First-principles data

BaSe2S in P-421m by mBEEF → directional harmonic mean hole mass ⟨1/mh*⟩⁻¹ 1.321 mₑ
WRu2Ir in Cmcm by r2SCAN → average volume per atom 14 Å3/atom
Be4Te3Se in Amm2, +3% (010) biaxial strain by GFN1-xTB (tight binding) → average volume per atom 22 Å3/atom
CdLaZnIn2 in I-4m2 by PET-MAD-S 1.6 (machine-learned potential) → bulk modulus B 68 GPa
Sn2Si3Ge3 in Pm, -1% axial strain in the [001] direction by GFN1-xTB (tight binding) → strain-induced change in total energy 0.698 meV per atom, applied uniaxial stress (σ > 0 for tension) -0.862 GPa
Sr2N2H in C2/c by r2SCAN → electronic density of states near the Fermi level (within about 0.4 eV) 0.386 states/eV per atom
InAl2AsPSb in C2 by optB88-vdW → effective mass of electrons 0.08 mₑ
monoclinic Ba2BiTaO6, +3% biaxial (100) strain at constant perpendicular cell length by HSE06 → calculated Eg 3.6 eV [measured: Ba2BiTaO6 (R-3): band gap = 3.2 eV (film, 40 nm, optical absorption)]
Hg3ZnSe2STe in Cm by r2SCAN → calculated density 7.249 g/cm³, mean NN distance 2.516 Å, a-axis length 8.633 Å, cell parameter along the b axis 8.567 Å, cell parameter along the c axis 6.101 Å, conventional unit cell angle β 90.83 °
Sn7S2Se2Te3 in C2/m by MACE-MPA-0 (machine-learned potential) → enthalpy of formation -0.4 eV per atom
HgCd4STe4 in R3m by r2SCAN → directional harmonic mean hole mass ⟨1/mh*⟩⁻¹ 0.122 mₑ
Lu2YBiO6 in R3 by MACE-MPA-0+D3(BJ) (machine-learned potential) → softest optical mode frequency at q = 0 (negative if unstable) 104.3 1/cm
Rb3AuBr2 in Immm by PBEsol → static dielectric constant 6
Ta2NbMo3C3 in P3m1 by PBEsol → softest optical mode frequency at q = 0 (negative if unstable) 64.38 1/cm, phonon-limited in-plane resistivity ρab at 300 K 13.30 uOhm cm, phonon-limited resistivity along the c axis at 300 K 11.71 uOhm cm, λep 0.319, conduction-electron mean free path at 300 K 9.603 nm
Ba3As2O8 in R-3m by PBEsol → average volume per atom 15 Å3/atom [measured: volume = 15.63 Å³/atom (diffraction)]
Lu4S in R-3m by MACE-MPA-0 (machine-learned potential) → enthalpy of formation -0.7 eV per atom